Calculated properties

Q: What does r²SCAN give for iron aluminum telluride (Fe3AlTe2) [P63/mmc] (remark: the magnetic order is undecided)?
A: The maximum atomic magnetic moment μ_max is 2.84 μB, the saturation magnetization is 0.69 T, the spin polarization ratio at the Fermi energy (absolute value) is 21 % and the E(lowest non-FM order) − E(FM) is 2 meV per magnetic atom.

Task: estimate the r²SCAN result for the Mg-Co compound MgCo3 [Cmcm] (remark: the magnetic order is undecided).
Answer: maximum atomic magnetic moment μ_max 2.00 μB, saturation magnetization 0.00 T, spin polarization ratio at the Fermi energy (absolute value) 0.00 % and E(lowest non-FM order) − E(FM) -3 meV per magnetic atom

Q: What does r2SCAN+U give for strontium hafnium vanadium oxide (Sr4HfV3O12) [Pnnm]?
A: The maximum atomic magnetic moment μ_max is 0.81 μB, the saturation magnetization is 0.14 T and the E(lowest non-FM order) − E(FM) is 3 meV per magnetic atom.

Measurements on CuO (C2/c) find an ordered moment of 0.64 μB (for Cu).
Q: What does r2SCAN+U+rVV10 give for monoclinic copper monoxide [C2/c]?
A: The maximum atomic magnetic moment μ_max is 0.63 μB, the saturation magnetization is 0.00 T and the E(lowest non-FM order) − E(FM) is -45 meV per magnetic atom.

Task: estimate the r²SCAN result for Lu2ScSi2 [P4/mbm].
Answer: maximum atomic magnetic moment μ_max 0.15 μB, saturation magnetization 0.06 T and spin polarization ratio at the Fermi energy (absolute value) 8 %

Q: What does r2SCAN+U give for magnesium titanium vanadium oxide (Mg12TiV5O18) [C2/m] (remark: the magnetic order is undecided)?
A: The maximum atomic magnetic moment μ_max is 2.19 μB, the saturation magnetization is 0.03 T and the E(lowest non-FM order) − E(FM) is -135 meV per magnetic atom.

Q: What does r²SCAN give for the Nb-Co compound NbCo5 [P4/mmm]?
A: The maximum atomic magnetic moment μ_max is 2.05 μB, the saturation magnetization is 0.95 T, the spin polarization ratio at the Fermi energy (absolute value) is 81 % and the E(lowest non-FM order) − E(FM) is 6 meV per magnetic atom.

Q: What does r²SCAN give for Ba2CeRuO6 [Fm-3m]?
A: The maximum atomic magnetic moment μ_max is 1.15 μB, the saturation magnetization is 0.00 T and the E(lowest non-FM order) − E(FM) is -9 meV per magnetic atom.

Task: estimate the r²SCAN result for cesium lanthanum iridium oxide (Cs10LaIr9O30) [R-3m].
Answer: maximum atomic magnetic moment μ_max 0.92 μB, saturation magnetization 0.00 T and E(lowest non-FM order) − E(FM) -56 meV per magnetic atom

Q: What does HSE06 give for Al7 B1 O28 Ti1 V7 [P1] (remark: the magnetic order is undecided)?
A: The maximum atomic magnetic moment μ_max is 1.42 μB, the saturation magnetization is 0.17 T and the E(lowest non-FM order) − E(FM) is 0.0 meV per magnetic atom.

Q: What does r2SCAN+U+rVV10 give for lead manganese oxide (PbMn4O9) [C2/m]?
A: The maximum atomic magnetic moment μ_max is 2.67 μB, the saturation magnetization is 0.76 T and the E(lowest non-FM order) − E(FM) is 1 meV per magnetic atom.

Q: What does r²SCAN give for Y7CuIr16O48 [P31m] (remark: the magnetic order is undecided)?
A: The maximum atomic magnetic moment μ_max is 0.66 μB, the saturation magnetization is 0.03 T and the E(lowest non-FM order) − E(FM) is -3 meV per magnetic atom.